Calculated properties

| Crystal | Symmetry | System | Method | Remark | Longitudinal sound speed in the polycrystalline material [km/s] | Polycrystalline shear wave velocity [km/s] | θD from elastic constants [K] | experiment |
|---|---|---|---|---|---|---|---|---|
| Ac2ZnSn | Fm-3m | - | MACE-MPA-0 (machine-learned potential) | - | 2.545 | 1.216 | 127.5 | - |
| B20 CoSi | - | on the lattice of CoGe | PET-OMAD-S (machine-learned potential) | - | 5.864 | 3.538 | 510.2 | unstrained CoSi (P213): Debye temperature = 625 K (single crystal, from elastic constants, from measured low-temperature elastic constants) |
| Ca4Te3Se | Pm-3m | - | SevenNet-0 (machine-learned potential) | - | 4.194 | 2.308 | 242.7 | - |
| NiO | Fm-3m | - | rigid-ion Morse (force field) | not the ground state | 7.207 | 4.161 | 656.5 | longitudinal speed of sound = 6.58 km/s (298 K), transverse speed of sound = 3.65 km/s (298 K), Debye temperature = 579 K (298 K, from elastic constants, sound velocities) |
| InAgRb2Br6 | Fm-3m | on the lattice of Cs2AgInBr6 | PBEsol | doubtful | 2.755 | 1.127 | 119.0 | - |
| Rh | - | - | GFN1-xTB (tight binding) | - | 5.065 | 2.674 | 367.2 | longitudinal speed of sound = 6190 m/s, transverse speed of sound = 3470 m/s, Debye temperature = 480 K (fcc) |
| B1 VC | - | - | GFN1-xTB (tight binding) | - | 7.833 | 4.376 | 702.7 | - |
| Cu3Au-type Pt3Cd | - | on the lattice of MnPt3 | MACE-MPA-0 (machine-learned potential) | - | 4.490 | 2.116 | 286.4 | - |
| wurtzite SiGe | - | - | LDA | - | 6.335 | 3.744 | 448.2 | - |
| NiReGe | F-43m | - | MACE-MPA-0 (machine-learned potential) | - | 4.428 | 1.490 | 204.6 | - |
| nickelskutterudite (NiAs3) | Im-3 | - | SevenNet-l3i5 (machine-learned potential) | - | 4.726 | 2.316 | 293.3 | - |
| L21 InAg2Tm | - | - | MACE-MPA-0 (machine-learned potential) | - | 3.387 | 1.666 | 202.0 | - |
| BiKO3 | Pm-3m | on the lattice of KNbO3 | PBE | - | 6.631 | 3.653 | 514.9 | - |
| Ti3SiC4 | P-43m | - | SevenNet-l3i5 (machine-learned potential) | - | 7.590 | 3.014 | 436.4 | - |
| B2 RuAl | Pm-3m | - | PET-MAD-S 1.6 (machine-learned potential) | - | 6.546 | 3.666 | 513.5 | - |
| SnSi4C5 | Imm2 | - | PBEsol | - | 9.813 | 6.086 | 890.2 | - |
| cubic CaTiO3 | Pm-3m | - | PET-MAD-S 1.6 (machine-learned potential) | - | 9.277 | 5.365 | 787.4 | CaTiO3 (perovskite, Pnma): longitudinal speed of sound = 8.84 km/s (isotropic aggregate), transverse speed of sound = 5.07 km/s (isotropic aggregate value), Debye temperature = 750 K (from elastic constants, from room-temperature mean sound velocity) |
| δ-NbN | - | - | PET-OMAD-S (machine-learned potential) | - | 8.242 | 4.458 | 676.5 | Debye temperature = 363 K (calorimetric, heat capacity); NbN (hexagonal epsilon-NbN, P63/mmc): longitudinal speed of sound = 8.77 km/s (ceramic, 300 K, ultrasonic interferometry), transverse speed of sound = 4.91 km/s (ceramic, 300 K, ultrasonic interferometry) |
| SnSi7C8 | Pm | - | GFN1-xTB (tight binding) | - | 9.911 | 5.800 | 848.1 | - |
| Hf3P4 | I-43d | - | PET-OMat-S (machine-learned potential) | - | 4.835 | 2.590 | 333.8 | - |
| L12 FePt3 | - | - | EAM (force field) | not the ground state | 4.456 | 2.025 | 282.6 | - |
| PtAs2 | Pa-3 | - | PBE | - | 4.880 | 2.827 | 353.0 | Debye temperature = 325 K (approximate) |
| SnZrO3 | Pm-3m | on the lattice of PbZrO3 | PET-OMAD-S (machine-learned potential) | - | 6.437 | 3.424 | 470.5 | - |
| Pt | - | - | MACE-MPA-0 (machine-learned potential) | - | 3.914 | 1.544 | 207.9 | longitudinal speed of sound = 4075 m/s (fcc), transverse speed of sound = 1730 m/s (293 K), Debye temperature = 229 K (calorimetric, low-temperature limit) |
| AgMg | Pm-3m | on the lattice of YAg | PET-OMat-S (machine-learned potential) | - | 2.184 | 1.317 | 149.8 | - |
| NbWMo2 | Fm-3m | - | PET-OMat-S (machine-learned potential) | - | 5.672 | 2.941 | 385.6 | - |
| Ga3PAsSb | Imm2 | - | revPBE+D3(BJ) | - | 4.968 | 2.844 | 326.4 | - |
| As | Pm-3m | - | SevenNet-0 (machine-learned potential) | - | 4.813 | 2.803 | 339.2 | As (R-3m): Debye temperature = 282 K (compiled low-temperature limit) |
| β-HgS | F-43m | - | PET-OMat-S (machine-learned potential) | - | 3.127 | 1.554 | 173.1 | HgS (cinnabar, P3121): longitudinal speed of sound = 2.4 km/s, transverse speed of sound = 1.27 km/s; HgS (phase not stated): Debye temperature = 152 K (calorimetric, extrapolated to 0 K) |
| rock-salt SnTe | - | - | r²SCAN | - | 3.671 | 2.210 | 228.2 | longitudinal speed of sound = 3005 m/s, transverse speed of sound = 1750 m/s (ultrasonic pulse echo), Debye temperature = 150 K (rock salt, 300 K) |
| Sn3Sr | Pm-3m | - | MACE-MPA-0 (machine-learned potential) | - | 3.091 | 1.725 | 186.1 | - |
| Ag3Ni | Pm-3m | - | PET-OMat-S (machine-learned potential) | - | 3.884 | 1.779 | 237.0 | - |